DFT results

[DFT-HSE06] Ba2SnTiO6 in P4/mmm, started as P4/mmm: computed band-gap energy = 3.16 eV
[DFT-PBE] PbZrBa2O6 in P4/mmm, -1% [001] uniaxial strain: computed band-gap energy = 0.56 eV
[DFT-PBEsol] Al2YLaO6 in P4/mmm: computed band-gap energy = 3.06 eV
[DFT-PBE] WGeSi2O8 in C2/m, -0.5% [010] uniaxial strain: computed band-gap energy = 0.00 eV
[rev-vdW-DF2] TiSnTe4 in P2/m: computed band-gap energy = 0.00 eV
[AM05] Fe2HgCd in Fm-3m (remark: not the ground state): computed band-gap energy = 0.00 eV
[DFT-r2SCAN] Ni2ZnO4 in Imma, -2.25% [100] uniaxial strain: computed band-gap energy = 0.00 eV
[DFT-PBEsol] Cu3K3As2 in R-3m, (0001) biaxial strain, ε = -3%: computed band-gap energy = 1.01 eV
[DFT-HSE06] BiInGa2O6 in P-3m1: computed band-gap energy = 2.08 eV
[DFT-PBEsol] WO3 in Pm-3m, +0.8% biaxial strain in the (111) plane: computed band-gap energy = 0.57 eV; vs experiment: unstrained WO3 (P21/c): band gap = 2.75 eV (crystalline)
[DFT-PBEsol] Al2PtLi in Fm-3m: computed band-gap energy = 0.00 eV
[WC] FePbGeTaO6 in F-43m: computed band-gap energy = 0.37 eV
[DFT-PBE] C54 titanium disilicide in Fddd, -1% [001] uniaxial strain: computed band-gap energy = 0.00 eV; vs experiment: unstrained TiSi2 (Fddd): band gap = 0 eV (a metal, no gap)
[DFT-PBE] HfGe2SiO8 in Pmmm: computed band-gap energy = 1.60 eV
[DFT-PBEsol] CuNa2P in Cmcm, +2.4% [100] uniaxial strain: computed band-gap energy = 0.61 eV
[HSE06@PBE] MgGa2GeN4 in Pmm2, -2% biaxial strain in the (001) plane: computed band-gap energy = 2.36 eV
[DFT-PBE] β-mercuric sulfide in F-43m: computed band-gap energy = 0.00 eV; vs experiment: HgS (F-43m): optical gap = 0.54 eV (film, absorption edge from transmission and reflection)
[WC] HgCd3Te2Se2 in Pm: computed band-gap energy = 0.00 eV
[DFT-HSE06] H2PtO2 in P-3m1, using the H2NiO2 cell parameters: computed band-gap energy = 0.00 eV
[vdW-DF] Ni2Co2GeSi3 in Pm, (001) biaxial strain, ε = -0.5%: computed band-gap energy = 0.00 eV
[DFT-PBEsol] Ga3InN4 in Cm: computed band-gap energy = 0.98 eV; vs experiment: In0.25Ga0.75N (alloy, wurtzite, P63mc): band gap = 2.71 eV (film, spectroscopic ellipsometry)
[HSE06@PBE] MoZrO5 in I4mm: computed band-gap energy = 2.66 eV
[HSE06@PBE] Sn2GeSi3N8 in Pm, -3.6% [001] uniaxial strain: computed band-gap energy = 3.20 eV
[DFT-PBE] Cu2BaPBr in I4mm, +3% (001) biaxial strain, out-of-plane dimension fixed: computed band-gap energy = 0.34 eV